When SiO2 (P3221) is measured, the band gap is 9.0 eV (quartz, approximate). GW (G0W0 from PBEsol) predicts that alpha-quartz SiO₂ [P3₂21] has a calculated band gap of 8.86 eV.

DFT-PBEsol predicts that ordered Cd₀.₂₅Mg₀.₇₅O [P-4m2] has a calculated band gap of 1.70 eV.

DFT-HSE06 predicts that ordered GeZr₀.₅Ti₀.₅O₃ [Pmm2] has a calculated band gap of 2.48 eV.

DFT (LDA) predicts that ordered FeCo₂In₀.₅Al₀.₅ [R-3m] has a calculated band gap of 0.00 eV.

DFT-HSE06 predicts that Ca₂ScNbO₆ [P4/mmm] has a calculated band gap of 2.66 eV.

GW (G0W0 from PBE) gives Ba₂SnTiO₆ [Amm2] ((001)-plane biaxial strain: -0.5%) a calculated band gap of 3.87 eV.

When unstrained C (diamond, Fd-3m) is measured, the band gap is 5.4 eV (300 K). HSE06@PBE gives cubic diamond (C) (uniaxial strain ε = -2% along [001]) a calculated band gap of 4.67 eV.

WC gives ordered Sn₀.₅GeSi₁.₅N₄ [C2] ((001)-plane biaxial strain: +1%) a calculated band gap of 2.24 eV.

DFT (LDA) gives ordered SrZr₀.₅Ti₀.₅O₃ [Pmm2] a calculated band gap of 2.50 eV.

rev-vdW-DF2 predicts that Ge8SSe7 [Cm] (-0.75% uniaxial strain along [010]) has a calculated band gap of 0.73 eV.

WC gives WSi₃C₄ [P3m1] a calculated band gap of 0.00 eV.

As measured, BaTiO3 (perovskite, P4mm) has a band gap of 3.3 eV (approximate). DFT (LDA) gives rhombohedral BaTiO₃ a calculated band gap of 2.29 eV.

DFT-r2SCAN predicts that Pt₃PdGeSi₃ [Pm] (uniaxial strain ε = +1% along [010]) has a calculated band gap of 0.00 eV.

DFT-PBE predicts that GaBP2 [R3m] (on the lattice of InBP2) has a calculated band gap of 0.74 eV.

HSE06@PBE gives Al2PAs [P3m1] (+1.5% biaxial strain in the (0001) plane, other dimensions held) a calculated band gap of 2.12 eV.

RPBE gives Ru₃PtNi₃Ge₄ [P3m1] ((0001)-plane biaxial strain: -1.5%) a calculated band gap of 0.00 eV.

HSE06@PBE predicts that ZrGeO4 [Cmmm] (+3% uniaxial strain along [100], other dimensions held) has a calculated band gap of 3.02 eV.

Experiment gives Ba0.5Sr0.5TiO3 (alloy, Pm-3m) an optical gap of 3.96 eV (film). DFT-HSE06 gives BaSrTi2O6 [Imm2] a calculated band gap of 3.59 eV.

DFT-HSE06 predicts that ordered Hf₀.₂₅Ti₀.₇₅O₂ [C2/m] (uniaxial strain ε = +0.75% along [001]) has a calculated band gap of 3.43 eV.

Measurements on unstrained InGaO3 (β-Ga2O3 type, C2/m) find a band gap of 3.3 eV (approximate). HSE06@PBE gives InGaO₃ [Cm] (uniaxial strain ε = -1.6% along [001]) a calculated band gap of 2.79 eV.

HSE06@PBE predicts that Ba2InNbO6 [P4/mmm] has a calculated band gap of 1.99 eV.

As measured, BN (P-6m2) at ambient pressure has an optical gap of 6.04 eV (deep-UV cryogenic micro-photoluminescence of the exciton). GFN1-xTB (tight binding) predicts that BN [P-6m2] (P = 2 GPa) has a calculated band gap of 3.86 eV.

Experimentally, unstrained Li3N (P6/mmm) has a band gap of 2.2 eV (300 K). PBE0 gives alpha-Li₃N ((10-10)-plane biaxial strain: +1.5%) a calculated band gap of 2.61 eV.

DFT-PBE predicts that Ag2InGaS4 [I-4] (+3.6% shear strain between [001] and [100]) has a calculated band gap of 0.61 eV.

PBE0@PBE gives CaBe₂CS [P3m1] ((0001)-plane biaxial strain: +2.4%) a calculated band gap of 2.91 eV.

LAK gives Fe2CoPtNi4 [Pmmm] (+1.5% shear strain between [100] and [010]) a calculated band gap of 0.00 eV.

mBJ gives In₃AlGa₂N₆ [P31m] (uniaxial strain ε = -1.5% along [0001]) a calculated band gap of 1.72 eV.

optB86b-vdW+U gives CdMn3Se4 [P3m1] (+2.4% biaxial strain in the (0001) plane, other dimensions held) a calculated band gap of 0.69 eV.

DFT-PBEsol gives CuZn₃O₄ [Imm2] a calculated band gap of 0.00 eV.

Measurements on unstrained Ti (hexagonal) find a band gap of 0 eV (a metal, no gap). DFT (LDA) gives Ti [Fm-3m] ((110)-plane biaxial strain: +3%) a calculated band gap of 0.00 eV.

PBE0@PBE predicts that calcite-type MgCO₃ has a calculated band gap of 7.89 eV.

GW (G0W0 from LDA) gives NaSbO₂ [P4mm] a calculated band gap of 2.08 eV.